DFT results

PET-OMat-S (machine-learned potential) predicts that a (110) slab of Ti$_{2}$Ru$_{3}$Ni$_{2}$Al$_{3}$ in P4mm, No. 99 (thickness t = 4.3 Å) has a surface energy of 2.03 J/m².
WC gives a (10$\bar{1}$0) slab of Mg$_{5}$In in R32, No. 155 (thickness t = 6.3 Å) (remark: doubtful) a mean density of states in a window of roughly ±0.2 eV centred on E$_{F}$ of 0.494 states/eV per atom.
HSE06 predicts that a substitutional Bi impurity at the Nb site (Bi$_{\mathrm{Nb}}$) in cubic double perovskite strontium aluminum niobate (site fraction 1/4) (remark: doubtful: it includes the strain energy of another functional's geometry) has a ΔE$_{sub}$ of 8.55 eV.
WC gives the (11-20) surface of Y2TeS in R3m (7.9 Å film) a mean density of states in a window of roughly ±0.2 eV centred on E$_{F}$ of 0.719 states/eV per atom.
Measurements on WS2 (P63/mmc) find a = 3.153, c = 12.343 Å (hexagonal 2H, powder, 300 K, X-ray PDF refinement). r2SCAN+D3(BJ) predicts that 2H-WS2 in P63/mmc has a cell parameter a of 3.169 angstrom and a c of 12.40 angstrom.
HSE06 gives a (110) slab of La$_{6}$CN$_{2}$ in P$\bar{1}$, No. 2 (thickness t = 6.2 Å) a computed band gap E$_{g}$ of 0.00 eV.
r2SCANh predicts that SnSiGe$_{2}$ in Pmc2$_{1}$, No. 26 has a computed widest DOS gap near the Fermi level E$_{F}$ of 0.507 eV and a computed E$_{gap}$ (HOMO-LUMO) of 0.507 eV.
HSE06 predicts that La$_{2}$RhCo$_{3}$As$_{4}$ in P$\bar{4}$m2, No. 115 (remark: doubtful: it includes the strain energy of another functional's geometry) has a heat of formation of -0.87 eV per atom.
r2SCAN+rVV10 gives a substitutional Mn impurity at the Ru site (Mn$_{\mathrm{Ru}}$) in RuNi$_{7}$ in Fm$\bar{3}$m, No. 225 (site fraction 1/4) a mean density of states in a window of roughly ±0.4 eV centred on E$_{F}$ of 0.997 states/eV per atom, a spin polarization near the Fermi level of -60.97 %, a net spin magnetization integrated over the cell of 29.91 μB and a maximum spin magnetic moment on a single atom of 3.629 μB.
r2SCAN+SOC predicts that a (001) slab of Ba$_{2}$Ca$_{3}$Ag$_{2}$ in C2/m, No. 12 (thickness t = 8.8 Å) has a surface energy of 0.49 J/m².
GGA-PBEsol predicts that a (11$\bar{2}$0) slab of RbNaHg$_{2}$Br$_{6}$ in R$\bar{3}$, No. 148 (thickness t = 7.1 Å) (remark: doubtful: the cells may differ in a second way, such as a distortion that only some of them made, so their differences needn't come from the stated change) has a computed direct band gap of 2.578 eV.
HSE06 predicts that a (11$\bar{2}$0) slab of BaCeN$_{2}$ in P6$_{3}$/mmc, No. 194 (thickness t = 5.5 Å) has a computed direct band gap of 0.906 eV.
GGA-PBEsol gives a (001) slab of K2NiF4-type SRO214 (thickness t = 12.7 Å) an electron work function of 2.51 eV.
r²SCAN predicts that Rh2CuGe in Fm-3m has a mean density of states in a window of roughly ±0.4 eV centred on E$_{F}$ of 0.404 states/eV per atom.
As measured, TmAuSn (F-43m) has a volume of 23.86 Å³/atom (diffraction). GGA-PBEsol predicts that half-Heusler TmAuSn has a mean atomic volume of 24.7 A^3/atom.
r2SCAN+SOC gives Cd4ZnSeTe4 in I-4m2 (remark: doubtful: it includes the strain energy of another functional's geometry) a heat of formation of -0.58 eV per atom.
HISS+SOC predicts that Hf$_{2}$S$_{3}$Te in Pm, No. 6 has a computed direct band gap of 0.852 eV.
r2SCAN+SOC predicts that a (110) slab of AuAgSb in F$\bar{4}$3m, No. 216 (thickness t = 4.5 Å) has a surface energy of 0.66 J/m².
HSE06 gives the (010) surface of CuNbO3 in P-1 (9.0 Å film) (remark: doubtful: it includes the strain energy of another functional's geometry) a surface energy of 0.55 J/m².
HSEsol predicts that a (10$\bar{1}$1) thin film of Cr$_{2}$Pd$_{2}$C (ca. 7 Å thick, in the ordered crystal's own setting, outermost Cr sites occupied by Fe) has a mean density of states in a window of roughly ±0.2 eV centred on E$_{F}$ of 0.377 states/eV per atom, a spin polarization near the Fermi level of 15.29 % and a maximum spin magnetic moment on a single atom of 2.943 μB.
LDA gives a neutral Te vacancy (V$_{\mathrm{Te}}$) (site 3 of 6) in scandium sesquitelluride in P$\bar{1}$, No. 2 (40-atom cell, Sc-rich growth conditions) (remark: doubtful: it includes the strain energy of another functional's geometry) a formation enthalpy of 0.82 eV.
GGA-PBEsol predicts that a neutral Ge self-interstitial (Ge$_{\mathrm{i}}$) in Sr$_{2}$Au$_{4}$ZnGe$_{3}$ in P$\bar{4}$m2, No. 115 (30-atom cell, chemical potentials of the pure elements) has a formation enthalpy of 1.97 eV.
GGA-PBEsol predicts that a substitutional Gd impurity at the Sc site (Gd$_{\mathrm{Sc}}$) in delafossite ScCuO$_{2}$ in R$\bar{3}$m, No. 166 (site fraction 1/7) has a net spin magnetization integrated over the cell of 7 μB and a maximum spin magnetic moment on a single atom of 6.748 μB.
PET-OMat-S (machine-learned potential) gives Ba$_{2}$NiGe in R3m, No. 160 a heat of formation of -0.35 eV per atom.
GGA-PBEsol gives K substituting for Rb in α-RbN3 in I4/mcm (1 in 8) a ΔE$_{sub}$ of 0.02 eV.
GGA-PBEsol predicts that Sc$_{2}$Pt$_{2}$Ga$_{3}$Al in Cm, No. 8 has a heat of formation of -0.94 eV per atom.
r²SCAN gives a substitutional vanadium impurity at the Si site in low cristobalite (silicon(IV) oxide) (site fraction 1/8) a ΔE$_{sub}$ of 2.09 eV.
GGA-PBEsol predicts that Al4NAsBiSb in Pm has a heat of formation of -0.22 eV per atom.
HSE06 predicts that a (100) slab of TiAl$_{5}$ in Cmmm, No. 65 (thickness t = 7.9 Å) has an electron work function of 4.41 eV.
r²SCAN gives a neutral Mg vacancy (V$_{\mathrm{Mg}}$) (site 2 of 3) in Mg$_{3}$Sc$_{2}$SiO$_{8}$ in Cm, No. 8 (28-atom simulation cell) a net spin magnetization integrated over the cell of 2 μB and a maximum spin magnetic moment on a single atom of 0.744 μB.
LDA predicts that a (10-10) film of Y3Rh2Au3 (about 12 Å thick (on the ordered crystal's own axes)) has a mean density of states in a window of roughly ±0.2 eV centred on E$_{F}$ of 0.445 states/eV per atom.
OFR2 predicts that the (001) surface of MgV2O6 in C2/c (10.8 Å film) has a CBM depth below vacuum of 5.21 eV.